Simulation summary

Within r2SCAN+rVV10, SnGeS3 [Cc] is found to have a density of 3.66 g cm⁻³, a decomposition energy (negative if stable) of 30 meV/atom and a cohesive energy per atom of 3.78 eV atom⁻¹. When SnGeS3 (monoclinic, P21/c) is measured, the density is 3.879 g/cm³ (calculated from X-ray cell).
HeAs2Se3 [Pmn21] was studied in r2SCAN+rVV10, where its net spin moment equals 0.00 Bohr magnetons per atom.
Within r2SCAN, CuLiO [Cmme] is found to have a hole effective mass in the heaviest direction of 1.92 m0 and an energy separation to the next band at the valence band maximum of 1.13 eV.
Ta2CuLiO6 [R3] was studied in HSE06, where its static dielectric constant ε0 equals 56.7.
Within r2SCAN, CaBa8Te3O18 [C2/c] (temperature: 300) is found to have a proportion of heat-carrying phonon scattering due to four-phonon interactions in an r2SCAN BTE calculation at 300 K of 19 % and a Λ at κ_cum/κL = 0.5 (r2SCAN phonon BTE, 300 K) of 3.7 nm.
Within r2SCAN, of the electrons alone, at long wavelengths, KNb(BO3)2 [R-3] is found to have a birefringence of 0.319 and a refractive index n of 1.865.
Ho2CF2 [P-3m1] was studied in r2SCAN (remark: 4f levels left out), where its calculated bandgap equals 1.42 eV.
AlNbTi [P63/mmc] was studied in r2SCAN, where its density equals 5.56 g cm⁻³, its decomposition energy (negative if stable) equals -21 meV/atom, its cohesive energy per atom equals 5.28 eV atom⁻¹ and its electronic DOS g(EF) equals 0.38 per eV per atom.
YbBiSb [Cmcm] was studied in PBE, where its E_form equals -0.58 eV atom⁻¹.
Within r2SCAN, LiH [P42/mnm] is found to have an atomic volume of 10.2 Å^3/atom. As measured, LiH (Fm-3m) has a volume of 8.45 Å³/atom (diffraction).
TaPbS2 [R-3m] was studied in r2SCAN, where its net spin moment equals 0.00 Bohr magnetons per atom.
Ga3CdEr [Imma] was studied in a learned potential, Reuss's bound at 300 K, on a structure that the potential relaxed and DFT didn't, where its bulk modulus in the Reuss approximation at 300 K computed with a machine-learned force field equals 69.5 GPa.